## monoclinic Ge2SiN4 in Cc, monoclinic, (001) plane strained biaxially by +1.2%
PET-OMAD-S+D3(BJ) (machine-learned potential) results
total energy per atom referenced to zero strain: 4.172 meV per atom
mean in-plane normal stress in the tension-positive convention: 5.120 GPa

## trigonal ordered AlP0.5As0.5 in P3m1, trigonal
GFN1-xTB (tight binding) results
K0: 69 GPa

## monoclinic ordered Ag2Se0.5Te0.5 in Pc, monoclinic
HSE06@PBE results
computed energy gap: 0.21 eV

## orthorhombic Ta2W3CN4 in Amm2, orthorhombic
PET-MAD-S 1.6 (machine-learned potential) results
average volume per atom: 10.5 Å3/atom

## cubic CeNi4Cd in F-43m, cubic, +1.5% [001] uniaxial strain
PET-OMat-S (machine-learned potential) results
average volume per atom: 14.8 Å3/atom
experimental value: unstrained CeNi4Cd (F-43m): volume 14.72 Å³/atom (diffraction)

## rhombohedral Sc2MgO4 in R3m, rhombohedral
PBEsol results
hole eff. mass (directional harmonic avg.): 0.992 m_e

## HfNbS4, sheet, on the lattice of HfNbSe4
PBEsol results
computed energy gap: 0.00 eV

## trigonal Ge3BrI5 in P3m1, trigonal
rVV10 results
c33: 28.75 GPa
c44: 6.82 GPa
ν (Hill average): 0.294

## orthorhombic Mg3B5C in Amm2, orthorhombic
rSCAN results
remark: doubtful: it includes the strain energy of another functional's geometry
enthalpy of formation: -0.18 eV per atom

## tetragonal BiGeSbTe4 in I-4m2, tetragonal
PBEsol results
density: 6.832 g/cm3
average nearest-neighbor distance: 2.984 Å
lattice parameter a: 6.075 Å
unit-cell parameter c: 12.04 Å
mean distance d_avg of the 6 nearest atoms from the Bi site: 3.061 Å

## rhombohedral PtTe in R-3m, rhombohedral, +3% [1-100] uniaxial strain
r2SCAN+rVV10 results
D(E) averaged from about 0.2 eV below to about 0.2 eV above EF: 0.459 states/eV per atom
Fermi velocity averaged over the Fermi surface: 8.475 10⁵ m/s

## monoclinic ScAlSi2O7 in C2, monoclinic
PBEsol results
average volume per atom: 10.5 Å3/atom

## tetragonal La2AsF2Cl in P4mm, tetragonal
GW (G0W0 from PBE) results
computed energy gap: 0.83 eV

## Sc7InN8 in P2/m
PET-OMat-S+D3(BJ) (machine-learned potential) results
average volume per atom: 11.4 Å3/atom

## zinc-blende gallium nitride in F-43m, cubic
LDA results
remark: without LO-TO splitting
highest Γ-point phonon frequency: 552 1/cm
experimental value: highest zone-centre phonon 552 cm⁻¹

## hexagonal Li8IrO6 in P63cm, hexagonal
PBE results
density: 3.861 g/cm3
average nearest-neighbor distance: 1.940 Å
lattice parameter a: 5.610 Å
unit-cell parameter c: 10.85 Å
mean distance d_avg of the 4 nearest atoms from the Ir site: 2.008 Å